{"formula": "TaAs2", "sg": "C2/m", "xc": "DFT-PBE", "V/N [Å3/atom]": 18.3}
{"formula": "Ba3Zr3O6N2", "sg": "C2/m", "xc": "r2SCAN+rVV10", "V/N [Å3/atom]": 15.5}
{"formula": "Zr2Sc", "sg": "No. 139", "xc": "DFT-PBE", "V/N [Å3/atom]": 23.5}
{"formula": "ZnMgS2", "sg": "No. 122", "xc": "DFT-r2SCAN", "V/N [Å3/atom]": 21.1}
{"formula": "EuSb2O4Cl", "sg": "No. 123", "xc": "DFT-r2SCAN", "V/N [Å3/atom]": 16.0}
{"formula": "In2BaSb2", "sg": "No. 194", "xc": "r2SCAN+rVV10", "V/N [Å3/atom]": 35.3}
{"formula": "NiCrBr4", "sg": "Pc", "xc": "r2SCAN+U+rVV10", "V/N [Å3/atom]": 24.9}
{"formula": "CsAuI2Cl", "sg": "I4/mmm", "xc": "DFT-r2SCAN", "V/N [Å3/atom]": 38.8}
{"formula": "Hg2PbF6", "sg": "No. 139", "xc": "r2SCAN+rVV10", "V/N [Å3/atom]": 14.9}
{"formula": "Ir2ZrGa", "sg": "I4/mmm", "xc": "DFT-PBE", "V/N [Å3/atom]": 16.1}
{"formula": "LiYGa", "sg": "P-62m", "xc": "DFT-PBE", "V/N [Å3/atom]": 21.4}
{"formula": "CuCsCl3", "sg": "No. 60", "xc": "DFT-r2SCAN", "V/N [Å3/atom]": 28.0, "experiment": "CuCsCl3 (P6122): volume 26.94 Å³/atom (diffraction)"}
{"formula": "Co4Ta4Si7", "sg": "No. 139", "xc": "DFT-r2SCAN", "V/N [Å3/atom]": 12.7}
{"formula": "TlKCl2", "sg": "No. 227", "xc": "r2SCAN+rVV10", "V/N [Å3/atom]": 31.3}
{"formula": "SnRhU", "sg": "No. 189", "xc": "DFT-r2SCAN", "V/N [Å3/atom]": 21.4}
{"formula": "Ga2Pt4RhSi", "sg": "No. 55", "xc": "DFT-PBE", "V/N [Å3/atom]": 14.9}
{"formula": "FePO4", "sg": "P1", "xc": "r2SCAN+U", "V/N [Å3/atom]": 18.4, "experiment": "FePO4 (P3121): volume 13.94 Å³/atom (diffraction)"}
{"formula": "CoRbCl4", "sg": "No. 88", "xc": "r2SCAN+U", "V/N [Å3/atom]": 31.0}
{"formula": "MnNi4S4", "sg": "No. 111", "xc": "r2SCAN+rVV10", "V/N [Å3/atom]": 15.9}
{"formula": "CsPbLuF6", "sg": "Pc", "xc": "DFT-PBE", "V/N [Å3/atom]": 21.5}
{"formula": "ZnBiO2I", "sg": "No. 99", "xc": "r2SCAN+rVV10", "V/N [Å3/atom]": 20.3}
{"formula": "LiV4O5", "sg": "I4/m", "xc": "DFT-r2SCAN", "V/N [Å3/atom]": 9.3}
{"formula": "antifluorite Rb2O", "xc": "DFT-PBE", "V/N [Å3/atom]": 27.0, "experiment": "volume 25.52 Å³/atom (diffraction)"}
{"formula": "BeCsF3", "sg": "No. 62", "xc": "DFT-PBE", "V/N [Å3/atom]": 19.6, "experiment": "volume 18.54 Å³/atom (diffraction)"}